DFT results

Ta2LaNaO6 (space group P4/mmm) (-1% biaxial strain in the (110) plane) was studied in GGA-PBEsol, where its average volume per atom equals 13 Å³/atom.
Within GLLB-SC, AgScBr4 (space group P2/m) (-2.4% uniaxial strain along [001]) is found to have a calculated energy band gap of 3.3 eV.
Within GGA-PBEsol, NiCoRuSi6 (space group P3m1) (-1.5% biaxial strain in the (0001) plane) is found to have an electronic density of states near the Fermi level (within about 0.2 eV) of 0.367 states/eV per atom.
Within GGA-PBE, B20 MnSi is found to have an electronic density of states near the Fermi level (within about 0.2 eV) of 0.620 states/eV per atom, a DOS spin polarization near E_F of -49.09 % and a highest spin moment of any atom of 1.004 μB. In the lab, it shows an ordered moment of 0.4 μB (cubic B20, for Mn, helimagnetic ordered state).
GaTh2H4 (space group I4/mcm) was studied in MACE-MPA-0 (machine-learned potential), where its C44 equals 52.91 GPa, its ν_VRH equals 0.262, its longitudinal wave speed c_L in a polycrystal equals 4.279 km/s, its polycrystalline shear wave velocity equals 2.431 km/s and its θ_D from elastic constants equals 338.6 K.
Ag4Rh (space group I4/m) was studied in GGA-PBE, where its calculated energy band gap equals 0.0 eV.
C14 Mn2Ti was studied in GGA-PBEsol, where its average volume per atom equals 12 Å³/atom. When it is measured, the volume is 13.38 Å³/atom (diffraction).
Within SevenNet-l3i5 (machine-learned potential), AlGa5N5As (space group Cm) is found to have a G_VRH of 60.53 GPa, a Young's modulus (Voigt–Reuss–Hill average) of 157.6 GPa, a ν_VRH of 0.301, an empirical-model Hv of 9.141 GPa, a longitudinal wave speed c_L in a polycrystal of 6.227 km/s and a polycrystalline shear wave velocity of 3.321 km/s.
Within GGA-PBEsol, Al3PAsSb (space group P3m1) is found to have an average volume per atom of 24 Å³/atom.
Within r²SCAN, Sn5Ge3 (space group Cm) (Cm order with 38% unlike pairs) is found to have an average volume per atom of 30 Å³/atom.
Within GGA-PBE, Mg4AuBi2Sb3 (space group Pm) (+2.4% uniaxial strain along [100], other dimensions held) is found to have a mean nearest-neighbour (NN) spacing of 2.837 Å, a shortest Au nearest-neighbour distance of 2.655 Å and a longest Au–neighbour distance in the first coordination sphere of 2.766 Å.
Within GGA-PBE, GaInPAs (space group I212121) is found to have an orientationally averaged effective hole mass (harmonic average) of 0.083 m_e, a G_VRH of 35.56 GPa, a Young's modulus (Voigt–Reuss–Hill average) of 89.20 GPa, a ν_VRH of 0.254 and an empirical-model Hv of 5.370 GPa.
RbCs5Cl6 (space group P2/m) was studied in GGA-PBE, where its calculated energy band gap equals 5.0 eV.
GaB2N3 (space group Imm2) (+1.6% biaxial strain in the (001) plane) was studied in GGA-PBEsol, where its lowest zone-centre optic mode frequency (negative when imaginary) equals 281.0 cm^-1, its one-third of the trace of the high-frequency dielectric tensor equals 5.259 and its long-wavelength index of refraction (isotropic average) equals 2.293.
rock-salt RbH (space group Fm-3m) was studied in PBE0@PBE, where its calculated lowest direct band-gap energy E_dir equals 4.564 eV. Measurements on it find an optical gap of 4.91 eV (at an unstated temperature, by optical transmission).
WMoS2Se2 (space group P-3m1) (-0.5% uniaxial strain along [1-100]) was studied in PBE+D3(BJ), where its calculated lowest direct band-gap energy E_dir equals 1.407 eV. Experiment gives WMoS2Se2 (alloy, P63/mmc) an optical gap of 1.74 eV (nanostructure, UV-Vis absorbance).
hcp Os (+1% uniaxial strain along [11-20]) was studied in LDA, where its average volume per atom equals 14 Å³/atom. Experimentally, unstrained Os (P63/mmc) has a volume of 13.99 Å³/atom (diffraction).
K2SeBr3I3 (space group R3m) was studied in GGA-PBE, where its average volume per atom equals 39 Å³/atom.
In3GaSe2S2 (space group P3m1) was studied in PET-MAD-S 1.6+D3(BJ) (machine-learned potential), where its C44 equals 9.71 GPa.
rock-salt TiC (space group Fm-3m) (+2% biaxial strain in the (111) plane) was studied in PET-OMat-S (machine-learned potential), where its energy difference ΔE with respect to the unstrained lattice equals 11.80 meV per atom and its direction-averaged in-plane stress σ_ip (positive for tension) equals 9.129 GPa.
Within EAM (force field), PdFe (space group P-6m2) (remark: without LO-TO splitting) is found to have a highest Γ-point phonon frequency of 240 cm^-1.
Within GGA-PBE, Al2CoTi (space group R3m) is found to have a ρλ along the c-axis of 11.01 10⁻¹⁶ Ω m².
FeAuO3 (space group Cm) was studied in r²SCAN, where its highest spin moment of any atom equals 3.960 μB.
TiHfC2 (space group P4/mmm) was studied in GGA-PBEsol, where its C33 equals 552.3 GPa, its C44 equals 169.5 GPa, its ν_VRH equals 0.206, its longitudinal wave speed c_L in a polycrystal equals 7.351 km/s, its polycrystalline shear wave velocity equals 4.473 km/s and its θ_D from elastic constants equals 658.4 K.